{"formula": "B2 MgLa", "sg": "Pm-3m", "xc": "DFT-LDA", "electronic DOS in a window of about ±0.2 eV centered on the Fermi energy [states/eV per atom]": 0.983, "mean Fermi velocity ⟨vF⟩ [10⁵ m/s]": 3.846}
{"formula": "α-AgAlO2", "case": "-1% isotropic strain within the (0001) plane", "xc": "LAK", "V/N [Å3/atom]": 11.2, "measured": "unstrained AgAlO2 (P63/mmc): volume = 11.09 Å³/atom (diffraction)"}
{"formula": "MgCd2S2Te", "sg": "P3m1", "case": "under an applied pressure of 6 GPa", "xc": "DFT (PBEsol)", "softest optical mode frequency at q = 0 (negative if unstable) [cm^-1]": 13.17}
{"formula": "CsAuMnTe2", "sg": "Cmme", "xc": "MACE-MPA-0 (machine-learned potential)", "remark": "not the ground state", "V/N [Å3/atom]": 36.4}
{"formula": "Zr7Au", "sg": "P4/mmm", "xc": "AM05", "electronic DOS in a window of about ±0.2 eV centered on the Fermi energy [states/eV per atom]": 1.195}
{"formula": "AuAgIn3Sn", "sg": "Pmm2", "xc": "PET-MAD-S 1.6 (machine-learned potential)", "remark": "without LO-TO splitting", "highest optical phonon frequency at Γ [cm^-1]": 142}
{"formula": "LaScN2", "sg": "Cmmm", "case": "cell parameters taken from YScN2", "xc": "r2SCAN meta-GGA", "electronic DOS in a window of about ±0.4 eV centered on the Fermi energy [states/eV per atom]": 0.132}
{"formula": "Sn3Si4", "sg": "R-3m", "xc": "optPBE-vdW", "electronic DOS in a window of about ±0.4 eV centered on the Fermi energy [states/eV per atom]": 0.050}